- HgZnSSe (#160), (0001) biaxial strain, ε = +1%: DFT-PBE energy difference ΔE with respect to the unstrained lattice 1.022 meV/atom, average of the two in-plane principal stresses (tension taken as positive) 0.828 GPa
- SnBi<sub>2</sub>Te<sub>4</sub>, 2D slab: PET-OMat-S (machine-learned potential) formation enthalpy -0.25 eV per atom
- NaBiTi2O6 (P4mm), +0.5% biaxial strain in the (001) plane: DFT-r2SCAN calculated VBM–CBM gap 2.75 eV; vs measured: unstrained Bi0.5Na0.5TiO3 (rhombohedral perovskite, R3c): band gap = 3.3 eV
- Na<sub>5</sub>MnO<sub>4</sub> (#31): DFT-r2SCAN net magnetic moment μ 0.40 μB per atom
- YLuO3 (R32), +1% biaxial strain in the (11-20) plane: DFT-PBE strain perpendicular to the (11-20) plane -0.840 %
- LaBi<sub>2</sub>FeO<sub>6</sub> (#146): SCAN maximum local spin moment 4.087 μ_B
- Mg<sub>2</sub>Mn<sub>5</sub>GeC<sub>2</sub> (#127): DFT-PBE formation enthalpy 0.01 eV per atom
- InAlBi<sub>2</sub> (#166), same cell size and shape as InAlSb<sub>2</sub>: DFT-PBEsol mean nearest-neighbor separation 2.892 angstrom, avg. NN distance at the Bi site (6 neighbors) 2.939 angstrom